Computed values

Task: estimate the r2SCAN+rVV10 result for ZrWSe2Te2 (P3m1).
Answer: calculated Eg 0.00 eV

Task: estimate the SevenNet-l3i5 (machine-learned potential) result for SnFe3Ge2 (P6/mmm) (-1.5% uniaxial strain along [11-20]).
Answer: energy relative to the unstrained structure 1.533 meV atom⁻¹ and uniaxial stress (+ tensile, − compressive) -2.200 GPa

Task: estimate the HSE06+D3 result for the lithium titanium iodide Li2TiI6 (R-3).
Answer: atomic volume 33.1 A^3/atom

Experimentally, PdCu (Pm-3m) has a volume of 13.34 Å³/atom (diffraction).
Q: What does SCAN give for B2 PdCu?
A: The atomic volume is 13.0 A^3/atom.

In experiments on unstrained AlAs (F-43m), the smallest direct gap is 3.02 eV (300 K).
Task: estimate the PBEsol result for wurtzite AlAs (P63mc) (-3.6% uniaxial strain along [0001]).
Answer: calculated smallest direct gap 1.166 eV

Task: estimate the SevenNet-l3i5 (machine-learned potential) result for CdHe2SnF6 (Fm-3m).
Answer: atomic volume 15.5 A^3/atom

Q: What does HSE06 give for intermetallic Ba2AlAu (P3m1)?
A: The calculated Eg is 0.00 eV.

Task: estimate the PBEsol result for intermetallic AuAgCu (I4mm) (remark: without LO-TO splitting).
Answer: highest-frequency Γ mode without LO–TO splitting 200 cm^-1

Task: estimate the LDA result for TiAgZn (P-6m2) (on the lattice of HfAgZn).
Answer: calculated Eg 0.00 eV

Task: estimate the PET-OMat-S (machine-learned potential) result for Cu2SiO4 (I-42d) (under biaxial strain of +1.6% in the (001) plane).
Answer: lowest q = 0 optical phonon frequency ν_opt (minus sign if imaginary) 65.41 cm^-1

Task: estimate the GFN1-xTB (tight binding) result for Ga4AlBP6 (P3m1) (remark: without LO-TO splitting).
Answer: highest-frequency Γ mode without LO–TO splitting 644 cm^-1

Task: estimate the PBEsol result for the cesium calcium cadmium bromide Cs2CaCdBr6 (Fm-3m) (remark: doubtful).
Answer: direction-averaged hole mass mh (harmonic mean) 1.179 m_e